First-principles data

ordered GaSb0.5As0.5 [P3m1]
functional: PET-OMat-S (machine-learned potential)
volume: 26.9 Å³/atom

Pb2BiTaO6 [Pmm2]
functional: rVV10
remark: doubtful
hole mass (harmonic mean over directions): 1.383 m_e

Sr3ZrTi2O9 [P-3m1]
functional: HSE06 hybrid DFT
calculated band gap: 3.73 eV

LiAlTi2O6 [Pmm2]
functional: MACE-MPA-0 (machine-learned potential)
remark: doubtful: it relaxed to a cell whose proportions differ from the given one's by over 8%
lowest optical phonon at the zone centre (negative if imaginary): -133.2 cm⁻¹

Na3V6N11 [P4bm], +3.6% biaxial strain in the (100) plane, other dimensions held
functional: r2SCAN0
calculated smallest direct gap: 2.795 eV

TiTaNb2N4 [P4/mmm]
functional: DFT (PBEsol)
volume: 10.2 Å³/atom

In6SbAs5 [P3m1], -1% uniaxial strain along [0001]
functional: r2SCANh
remark: doubtful: the run may have ended in a false, metastable or unconverged electronic or spin state
calculated smallest direct gap: 0.268 eV

B8 iron(II) oxide [P6_3/mmc]
functional: DFT (PBE)
lattice constant a: 2.850 Å
lattice constant c: 5.477 Å
density: 6.193 g/cm³
mean distance to the nearest neighbour: 2.141 Å
expt.: FeO (wüstite, Fm-3m): density 5.7 g/cm³

Sc2Zn2CP2 [P-6m2]
functional: PET-OMAD-S (machine-learned potential)
remark: without LO-TO splitting
highest zone-center phonon: 719 cm-1

CdMnCl4, sheet, +2.4% biaxial strain in its plane
functional: PBEsol+U
ionization potential: 7.44 eV

Li2CuBi [Fm-3m]
functional: r2SCAN+D3(BJ)
density of states within about 0.2 eV of the Fermi level: 0.311 states/eV per atom
mean Fermi velocity: 7.263 10⁵ m/s

MgSnAs2 [R3m], -3% uniaxial strain along [0001]
functional: DFT (PBEsol)
volume: 27.1 Å³/atom

SiO2 [P3121], +3.6% biaxial strain in the (0001) plane
functional: DFT (PBEsol)
remark: without LO-TO splitting
highest zone-center phonon: 1145 cm-1
expt.: unstrained SiO2 (P3221): highest zone-centre phonon 1157 cm⁻¹ (1.5 K, infrared reflectivity fit)

Zn6WO8 [Fm-3m]
functional: LDA (VWN)
calculated band gap: 0.00 eV

Cd4HgSe2Te3 [Imm2], -0.5% biaxial strain in the (100) plane
functional: DFT (PBEsol)
volume: 31.6 Å³/atom

SrAl2HfO6 [P4/mmm]
functional: DFT (PBEsol)
remark: doubtful
hole mass (harmonic mean over directions): 0.830 m_e